* NaMgAs (P4/nmm, No. 129), uniaxial [100] strain of -1.5%: GW (G₀W₀@PBE) calculated direct gap E$_g$,dir 1.842 eV
* BaSrTi$_2$O$_6$ (Amm2, No. 38): HSE06 hybrid DFT calculated direct gap E$_g$,dir 3.814 eV; vs measured: BaSrTi2O6 (alloy, Pm-3m): smallest direct gap = 3.96 eV (film, optical transmittance)